Calculated properties

formula & symmetry & system & measured & method & remark & result \\
\hline
MgIn5Ga & Pbcm & - & - & r2SCAN & - & imaginary part of the interband dielectric function averaged over 800–2500 nm 106.0; spectrally averaged (700–1350 nm) volume-normalised absorption of a small nanosphere in water 1.0 μm² per μm³; spectrally averaged (400–700 nm) volume-normalised absorption of a small nanosphere in water 3.9 μm² per μm³ \\
Ni4TaHf7 & Imma & - & - & r2SCAN & - & modulus of rigidity (G) 50.2 GPa; Young's modulus E 135 GPa \\
Ta3Y2SmO12 & C2/c & - & - & r2SCAN & - & Young's modulus E 196 GPa \\
CsCl-type InLa & Pm-3m & - & - & r²SCAN+rVV10 & - & ΔH_f -0.6 eV atom⁻¹ \\
Zn3Co & R3 & - & - & r2SCAN & - & mean atomic volume 13 Å³ per atom \\
Pr2K4TeSe2S4 & P2 & - & - & r2SCAN & - & B_0 31 GPa \\
MoB2S4 & P-3m1 & (0001) surface & - & r²SCAN+rVV10 & - & E_surf 0.1 J m-2 \\
Mo6PbO12 & R-3 & - & - & r2SCAN & - & mean atomic volume 13 Å³ per atom \\
TaSc4N5 & C2/m & (101) facet & - & r2SCAN & - & E_surf 1.5 J m-2 \\
Al2MoO6 & P42/mnm & - & - & r²SCAN+U & - & modulus of rigidity (G) 137 GPa; Young's modulus E 344 GPa \\
SnGe2O6 & P4_2/mnm & (101) facet & - & r2SCAN & - & ionisation energy 8.2 eV \\
GaSi4As & P212121 & (100) surface & - & r2SCAN & - & E_surf 1.2 J m-2 \\
InPSe2S2 & P1 & - & - & r²SCAN+rVV10 & - & B_0 25 GPa \\
Ag3Rb11O5 & R3m & - & - & rev-vdW-DF2 & - & ΔH_f -0.8 eV atom⁻¹ \\
V6SnO12 & R-3 & - & - & r2SCAN & the magnetic order is undecided & maximum local moment m_max 1.33 μB; magnetisation μ_0M 0.61 T; absolute DOS spin polarization at E_F 100 %; ferromagnetic stabilization energy relative to the lowest competing magnetic order 1 meV per magnetic atom \\
Ba3Sr2In2Se6 & R-3m & - & - & HSEsol & - & magnetization M 0.0 μB per atom \\
ScC & C2/c & - & - & linear response in PBEsol & - & electron-phonon coupling constant λ 0.56 \\
InNi2Pa2 & P4/mbm & - & - & r2SCAN & - & modulus of rigidity (G) 51 GPa; Young's modulus E 137 GPa \\
AlCo6Ge & P4/mmm & - & - & r2SCAN & - & modulus of rigidity (G) 96 GPa; Young's modulus E 247 GPa \\
Mn3Al2Si4 & Cmcm & double counting: fixed, bands: r2scan, kelvin: 600 & - & r²SCAN+DMFT at 600 K with a fixed double counting & - & change in resistivity ρ on lowering the assumed scattering rate from Γ to Γ/10 74 % \\
BeSm2O4 & Pna2_1 & - & - & PBEsol & - & mean atomic volume 11 Å³ per atom \\
Au2SbAsTe2 & Cc & - & - & HSE06 & - & computed electronic band gap 0.6 eV \\
Na2MgTe2 & Cmc21 & - & - & r2SCAN & - & ΔH_f -1.1 eV atom⁻¹ \\
Al7Ga3Se15 & Cc & - & - & r2SCAN & - & computed minimum direct band gap 1.77 eV \\
BeCo3Si4 & R-3m & - & - & r2SCAN & - & modulus of rigidity (G) 95 GPa; Young's modulus E 247 GPa \\
RbCl & P6_3/mmc & - & RbCl (Fm-3m): band gap 8.5 eV & HSE06 & - & computed electronic band gap 5.9 eV \\
Fe3Mg2GeSi2N8 & P1 & - & - & r2SCAN & - & ferromagnetic stabilization energy relative to the lowest competing magnetic order -246 meV per magnetic atom \\
CoWB & Pnma & (101) facet, without spin polarization & - & r2SCAN & - & E_surf 4.0 J m-2 \\
Cu2LaBS4 & P3_121 & - & - & r2SCAN & - & magnetization M 0.0 μB per atom \\
AlFe & P4/mmm & (102) facet & - & r2SCAN & - & E_surf 2.1 J m-2 \\
Ga2NiY & Cmcm & - & - & LDA & - & computed electronic band gap 0.0 eV \\
InNaSeS & R3m & - & - & DD-r²SCANH with spin-orbit coupling & - & computed electronic band gap 2.5 eV \\